Computed values

At the hybrid DFT (HSE06) level, K<sub>2</sub>Pd<sub>3</sub>Te<sub>4</sub> (space group Fmmm) shows a theoretical least direct gap of 0.90 eV.
At the r2SCAN+rVV10 level, Th<sub>2</sub>N<sub>2</sub>Te (space group I4/mmm) (remark: without LO-TO splitting) shows a highest zone-center phonon of 544 cm-1.
According to r2SCAN+D4, AgNO3·H2O (space group C2) has an energy above competing phases of 21 meV/atom.
At the Boltzmann equation in PET-MAD, on a structure that the potential relaxed and DFT didn't level, CaHgF<sub>4</sub> (space group Pmmn) (temperature: 300) shows a share of the lattice thermal conductivity that is tunnelling between modes at 300 K by the Boltzmann equation in a learned potential of 29 %, a share of the heat-carrying phonons' scattering that is by four-phonon collisions at 300 K by the Boltzmann equation in a learned potential of 12 % and a free path beyond which half of the heat is carried at 300 K by the Boltzmann equation in a learned potential of 5.2 nm.
At the r2SCAN+rVV10 level, K<sub>3</sub>RhH<sub>6</sub>F<sub>12</sub> (space group R-3) shows a formation energy of -2.2 eV/atom.
According to DFT (r2SCAN), NaBO<sub>2</sub> (sodium metaborate) (space group R-3c) has a density of 2.54 g/cm³, an energy above competing phases of -27 meV/atom and a cohesive energy of 5.67 eV/atom. In experiments on it, the density is 2.464 g/cm³ (hexagonal).
At the r2SCAN+rVV10 level, Na<sub>2</sub>InSn (space group P4/mmm) shows a width of the hyperbolic range of photon energy of 0.95 eV, a chroma C* of 4, a lightness L* of 86, a redness a* of -1, a yellowness b* of -4 and a least plasma energy over polarisations of 4.87 eV.
At the hybrid DFT (HSE06) level, Ti<sub>2</sub>O<sub>3</sub>(OH)<sub>2</sub>·2H<sub>2</sub>O (space group C2/m) shows a theoretical least direct gap of 4.87 eV.
According to r2SCAN+rVV10, Ba<sub>3</sub>SnS (space group Pnma) has a volume of 41 Å³/atom.
According to evGW0, CaNH (calcium imide) (space group Pnma) has a theoretical band gap of 4.2 eV.
At the the Bethe-Salpeter equation (on r2SCAN's bands) level, Na<sub>4</sub>BaO<sub>3</sub> (space group R-3m) shows a binding energy of the lowest singlet exciton by the Bethe-Salpeter equation of 0.773 eV, a height of the first bright exciton above the lowest singlet of 0.000 meV, a separation of the lowest singlet from the first that isn't dark of 0.000 meV, a total oscillator strength of the first bright exciton of 1.59 per nm³, a best-polarised oscillator strength of the first bright exciton of 2.4 per nm³ and a height of the lowest singlet exciton above the lowest triplet of 155.7 meV.
According to r2SCAN+rVV10, BaAgBr<sub>3</sub> (space group Cmcm) has a static dielectric constant of 11.
According to r2SCAN+rVV10, Y<sub>2</sub>C<sub>2</sub>BrF (space group C2/m) has a magnetic moment of 0.0 μB/atom.
At the DFT-PBEsol level, CaMoO<sub>3</sub> (space group Imma) shows a density of 5.24 g/cm³ and a states at Fermi level of 0.47 per eV per atom. Experimentally, CaMoO3 (perovskite type, Pnma) has a density of 5.171 g/cm³ (X-ray cell volume).
At the r2SCAN+D4 level, TiTaSe<sub>4</sub> (space group P2/m) shows a formation energy of -1.1 eV/atom.
According to hybrid DFT (HSE06), CrSBr (chromium sulfur bromide) (space group F-43m) has a theoretical least direct gap of 2.44 eV. When CrSBr (Pmmn) is measured, the optical gap is 1.37 eV (20 K, exciton resonance from polarised reflectance).